DFT results

Within r2SCAN meta-GGA, Ga3InO6 (space group Cm) is found to have a calculated rate of change of the minimum vertical gap with the natural logarithm of volume of -4.35 eV and a bulk modulus (K) of 85.5 GPa.

Within r2SCAN meta-GGA, Na2S5Si2 (space group Cmcm) is found to have a calculated rate of change of the minimum vertical gap with the natural logarithm of volume of 1.50 eV and a bulk modulus (K) of 20.9 GPa.

AlLaO3 (space group Cmcm) was studied in r2SCAN meta-GGA, where its calculated rate of change of the minimum vertical gap with the natural logarithm of volume equals -3.12 eV and its bulk modulus (K) equals 117 GPa. Measurements on AlLaO3 (rhombohedral perovskite, R-3c) find a bulk modulus of 177 GPa (XRD).

Within r2SCAN meta-GGA, BiCa3Cl3O3 (space group Pnma) is found to have a calculated rate of change of the minimum vertical gap with the natural logarithm of volume of 3.76 eV and a bulk modulus (K) of 38.4 GPa.

PRuS (space group P2_1/c) was studied in r2SCAN meta-GGA, where its calculated rate of change of the minimum vertical gap with the natural logarithm of volume equals -1.83 eV and its bulk modulus (K) equals 184 GPa.

AgO3Te (space group P2_1/c) was studied in r2SCAN meta-GGA, where its calculated rate of change of the minimum vertical gap with the natural logarithm of volume equals -0.23 eV and its bulk modulus (K) equals 67.5 GPa.

O3PbZr (space group P2_1/c) was studied in r2SCAN meta-GGA, where its calculated rate of change of the minimum vertical gap with the natural logarithm of volume equals -0.78 eV and its bulk modulus (K) equals 90.3 GPa. Measurements on O3PbZr (Pbam) find a bulk modulus of 102 GPa.

K3Cr11S18 (space group C2/m) was studied in r2SCAN meta-GGA, where its calculated rate of change of the minimum vertical gap with the natural logarithm of volume equals 0.84 eV, its d ln μ/d ln V of the magnetic moment μ equals 0.32 and its bulk modulus (K) equals 58.1 GPa.

LaNb7O19 (space group P321) was studied in r2SCAN meta-GGA, where its calculated rate of change of the minimum vertical gap with the natural logarithm of volume equals -4.05 eV and its bulk modulus (K) equals 178 GPa.

Within r²SCAN+rVV10, cubic Cl2Sr is found to have a calculated rate of change of the minimum vertical gap with the natural logarithm of volume of 0.58 eV and a bulk modulus (K) of 39.8 GPa. Measurements on it find a bulk modulus of 37.88 GPa (fluorite, single crystal, 300 K, adiabatic, resonance).